Computed values

Task: estimate the r²SCAN0 result for orthorhombic MgZnO2 in Cmmm (-1.5% equibiaxial strain in (001)).
Answer: calculated bandgap 4.77 eV
In experiments on MgZnO2 (alloy, P63mc), the band gap is 4.5 eV (film).

Q: What does r2SCAN give for hexagonal RuZn2Ga in P6_3/mmc?
A: The volume is 15.2 Å³ per atom.